r2SCAN+SOC gives RbIn2ClBr2 in I4/mmm, #139 a volume of 36.4 Å³/atom.

PBEsol+D3 gives BeHg3TeS3 in R3m, #160 a volume of 23.4 Å³/atom.

PBEsol gives Cd2GeSiN4 in I-4, #82 (lattice parameters set to Zn2GeSiN4 values) a static permittivity of 9.2.

r2SCAN gives Na2In3BrCl4 in C2/m, #12 an energy of formation of -1.35 eV/atom.

r2SCAN predicts that B5P2AsSb2 in C2, #5 has a lattice constant a of 10.86 Å, a lattice constant b of 4.866 Å, a lattice constant c of 7.677 Å, a density of 5.022 g/cm³, a mean distance to the nearest neighbour of 2.036 Å and a β of the conventional cell of 134.9 °.

LDA predicts that PdSn2 in Fm-3m has an energy of formation of -0.45 eV/atom. Measurements on PdSn2 (I41/acd) find a formation enthalpy of -150 kJ/mol (at 300 K, by direct drop calorimetry).

PET-OMAD-S (machine-learned potential) predicts that Cd2GeSiAs4 in I-4, #82 has an elastic constant C44 of 37.29 GPa, a highest zone-centre vibration of the computed cell of 369.1 cm⁻¹, a Poisson's ratio (Hill average) of 0.298, a longitudinal speed of sound in a polycrystal of 4.325 km/s, a transverse speed of sound in a polycrystal of 2.320 km/s and an elastic Debye temperature of 266.0 K.

PBEsol predicts that Al4SnO8 in C2/m, #12 has a mean electron mass of 0.40 m_e.

r2SCAN gives NaAlPb2O6 in R3, #146 a mean electron mass of 0.28 m_e.

GFN1-xTB (tight binding) gives Ga2Al2BP5 in R3m, #160 ((10-10)-plane biaxial strain: +1.5%) an energy relative to the unstrained cell of 4.068 meV/atom and a mean in-plane stress, positive in tension of 2.161 GPa.

PBEsol+SOC predicts that CaFe2O3 in Immm has a density of states within about 0.4 eV of the Fermi level of 0.667 states/eV per atom, a largest spin moment on one atom of 3.571 μB and a largest orbital moment on one atom, in size of 0.068 μB.

HSE12 gives CaFe2Si2 in I4/mmm, #139 a net moment of 1.21 μB/atom.

PBEsol predicts that NaAuO2 in Cmcm has a computed smallest direct gap of 1.607 eV.

rMS-RPBEl gives GaSn in P-6m2, #187 a density of states within about 0.2 eV of the Fermi level of 0.486 states/eV per atom.

SCAN predicts that Pd2Co3In3 in P-62m, #189 has a net moment of 0.65 μB/atom.

PET-MAD-S 1.6+D3(BJ) (machine-learned potential) predicts that Zn3Si2GeP6 in C2, #5 has a shear modulus (Hill average) of 51.22 GPa, a Young's modulus (Hill average) of 127.6 GPa, a highest zone-centre vibration of the computed cell of 475.5 cm⁻¹, an energy of mixing from ZnGeP2 and ZnSiP2 in the P-4m2 structure of -0.941 meV/atom, a Poisson's ratio (Hill average) of 0.245 and a longitudinal speed of sound in a polycrystal of 6.377 km/s.

r2SCAN predicts that BaMg2P2 in Fddd, #70 has a density of 3.251 g/cm³, a mean distance to the nearest neighbour of 2.678 Å, a lattice constant a of 8.382 Å, a lattice constant b of 10.78 Å, a lattice constant c of 11.21 Å and a shortest distance from Mg to another atom of 2.538 Å.

HSE06 predicts that GeSi7 in Cm, #8 ((001)-plane biaxial strain: -1.6%) has a longest distance from Si to its first shell of neighbours of 2.388 Å and a strain normal to the (001) plane of 0.990 %.

B1WC gives Sc5CuS8 in F-43m, #216 a computed smallest direct gap of 2.106 eV.

PBEsol predicts that Au2LiZn4 in R-3m, #166 has a volume of 15.8 Å³/atom.

HSE06+D3(BJ) gives Sc3VO4Br4 in Fmm2 a computed band gap of 3.07 eV.

WC predicts that SrMgPdZn in R3m has a volume of 23.8 Å³/atom.

r2SCAN+SOC predicts that Cd5PbSSe5 in R3, #146 (remark: doubtful: it includes the strain energy of another functional's geometry) has an energy of formation of -0.67 eV/atom.

N12-SX gives GaAs a computed smallest direct gap of 1.385 eV. In experiments on it, the band gap is 1.42 eV (cubic, direct).